Calculated properties

ZrTi<sub>2</sub>S<sub>2</sub>Se<sub>4</sub> (space group C2/m, monoclinic) by HSE06 hybrid DFT (remark: doubtful: it includes the strain energy of another functional's geometry) => enthalpy of formation -1.4 eV/atom
YIrGa<sub>5</sub> (space group P4/mmm, tetragonal) by vdW-DF-C09 => average volume per atom 18 Å^3/atom
Li<sub>2</sub>TlAlSe<sub>2</sub>S<sub>2</sub> (space group C2, monoclinic) by DFT (PBEsol) => bulk modulus B<sub>0</sub> 40 GPa
SrO<sub>3</sub> (space group Aea2, orthorhombic), at 5 GPa by DD-PBE0 => calculated minimum direct band gap 6.445 eV
NaYIn<sub>2</sub>Br<sub>6</sub> (space group R3, rhombohedral), +5.4% shear strain between [0001] and [11-20] by r2SCAN meta-GGA => strain energy per atom 2.172 meV per atom, shearing stress 0.365 GPa
Ba<sub>5</sub>Sb<sub>2</sub>OTe (space group P4/mmm, tetragonal) by MACE-MPA-0 (machine-learned potential) => Hill shear modulus 17.81 GPa, Hill Young's modulus E<sub>H</sub> 45.07 GPa, C<sub>11</sub> 60.06 GPa, C<sub>12</sub> 18.22 GPa, C<sub>13</sub> 16.91 GPa, C<sub>33</sub> 63.76 GPa
LiSr2CuO4 (space group P4/mmm) by r²SCAN+rVV10 => average volume per atom 13 Å^3/atom
Bi<sub>4</sub>P<sub>2</sub>Se<sub>3</sub>S (space group Cm, monoclinic) by r2SCAN meta-GGA => average distance between each P atom and its closest neighbour 2.189 Å
K2AgLiTeSe (space group I212121) by AM05 (remark: doubtful: it includes the strain energy of another functional's geometry) => enthalpy of formation -0.9 eV/atom
TiCd<sub>2</sub> (space group P6/mmm, hexagonal) by MACE-MPA-0 (machine-learned potential) => Hill shear modulus 36.79 GPa, Hill Young's modulus E<sub>H</sub> 95.42 GPa, C<sub>11</sub> 150.1 GPa, C<sub>12</sub> 68.14 GPa, C<sub>13</sub> 37.69 GPa, C<sub>33</sub> 126.4 GPa
Sc4In3N7 (space group Immm) by PET-OMat-S+D3(BJ) (machine-learned potential) => bulk modulus B<sub>0</sub> 185 GPa
InAlS<sub>3</sub> (space group C2/m, monoclinic) by rVV10 => Hill shear modulus 14.91 GPa, Hill Young's modulus E<sub>H</sub> 38.67 GPa, Poisson's ratio ν<sub>H</sub> in the Hill approximation 0.297
RuAl2 (space group Fddd) by HSE06 hybrid DFT => calculated minimum direct band gap 1.793 eV
BaCuSn<sub>2</sub> (space group R-3m, rhombohedral) by GAM => enthalpy of formation -0.2 eV/atom
Na<sub>2</sub>MgC<sub>2</sub>O<sub>6</sub> (space group R-3m, rhombohedral) by DFT (PBEsol) => lowest zone-center optical phonon frequency (negative if imaginary) -145.5 cm^-1, ⟨ε<sub>∞</sub>⟩ 2.496, static refractive index n(0) averaged over directions 1.580, signed birefringence (n<sub>ε</sub> − n<sub>ω</sub>) -0.164 [experimental value: Na2MgC2O6 (R-3): refractive index = 1.605 (at 589 nm, in the basal plane)]
ordered Mg<sub>0.5</sub>Zn<sub>0.5</sub>Se (space group Cm, monoclinic) by HISS => average volume per atom 24 Å^3/atom
Sc<sub>3</sub>C (space group R-3c, rhombohedral) by DFT (PBEsol) (remark: doubtful) => basal-plane resistivity due to electron-phonon scattering at 300 K 161.9 uOhm cm, phonon-limited electrical resistivity ρ<sub>c</sub> at 300 K 138.8 uOhm cm, total EPC strength λ 0.507, 300 K electron mean free path 1.376 nm
KHCl2 (space group R-3m) by DFT (PBEsol) => average volume per atom 30 Å^3/atom
nitinol (space group Pnma, orthorhombic), on the lattice of TiIr by r2SCAN meta-GGA => average nearest-neighbor distance 2.473 Å, mean distance between the nickel site and the 11 closest atoms 2.716 Å
Rb<sub>2</sub>MgCdAs<sub>2</sub> (space group P-4m2, tetragonal) by DFT (PBEsol) => bulk modulus B<sub>0</sub> 25 GPa
Hg<sub>3</sub>Zn<sub>4</sub>Se<sub>7</sub> (space group R3, rhombohedral) by Stillinger-Weber (force field) (remark: without LO-TO splitting) => highest-frequency Γ mode without LO–TO splitting 319 cm^-1
NbRu<sub>3</sub>Si<sub>4</sub> (space group R3, rhombohedral) by PBEsol+DMFT => largest paramagnetic-state d-shell local moment at long times 0.158 μ_B, largest equal-time local magnetic moment of any d shell 1.724 μ_B, quasiparticle mass renormalisation 1.113
RuRh3 (space group I4/mmm) by DFT (PBEsol) => Debye temperature (elastic) 541.3 K [experimental value: Rh0.75Ru0.25 (alloy, Fm-3m): Debye temperature = 396.9 K (calorimetric, from 1.4 to 4.2 K data, low-temperature specific heat)]
LaBr2I (space group R-3m) by rVV10 => average volume per atom 34 Å^3/atom